PBE+D3(BJ) run on rosiaite-type SrSb₂O₆ finished: calculated bandgap = 2.82 eV [observed: band gap = 5.0 eV (powder, optical)]
PET-OMAD-S+D3(BJ) (machine-learned potential) run on Ge5 P6 Si1 (Cm), +2.4% [100] uniaxial strain, lateral dimensions fixed finished: strain energy per atom = 2.376 meV per atom, uniaxial stress (+ tensile, − compressive) = 1.692 GPa
PBEsol run on AlInGa2S6 (R3), +5.4% shear strain between [0001] and [1-100] finished: CBM effective mass = 0.12 m0
r2SCAN run on Ag2LiScCl6 (Fm-3m) finished: mean atomic volume = 23.0 Å3/atom
PBE run on Nb2 S8 Ta1 V1, two-dimensional (2D) nanosheet, biaxial in-plane strain ε = +1.2% finished: vacuum work function = 5.44 eV
PBEsol run on cubic perovskite BaMoO₃ (Pm3̄m), +3% biaxial strain in (110), no Poisson relaxation finished: mean density of states in a window of roughly ±0.2 eV centred on E_F = 0.403 states/eV per atom, strain energy per atom = 28.85 meV per atom, mean in-plane stress (negative in compression) = 11.55 GPa
PBEsol run on tausonite (SrTiO₃), 4.5 GPa finished: CBM effective mass = 0.52 m0 [observed: SrTiO3 (Pm-3m): electron mass = 1.8 mₑ (roughly, a density-of-states mass, at light doping, below 9 K, from the electronic specific heat, on Nb-doped single crystals)]
r2SCAN+D3(BJ) run on I-AuBr, (110) in-plane biaxial strain of +2% finished: mean atomic volume = 28.1 Å3/atom [observed: unstrained AuBr (I41/amd): volume = 27.85 Å³/atom (diffraction)]
HSE06@PBE run on CaCdO2 (P4/mmm), +2.4% biaxial strain in the (001) plane finished: calculated E_g^dir = 2.479 eV [observed: unstrained Cd0.5Ca0.5O (alloy, Fm-3m): optical gap = 2.83 eV]
PW91 run on ordered W₀.₅Mo₀.₅O₃ (P2₁), uniaxially strained by -2.25% along [010] finished: mean atomic volume = 14.0 Å3/atom
PBEsol+D3(BJ) run on ordered ZnS₀.₅Se₀.₅ (P4̄m2) finished: calculated bandgap = 1.67 eV
LAK run on Cu1 Na1 Se1 (P4/nmm) finished: calculated bandgap = 0.87 eV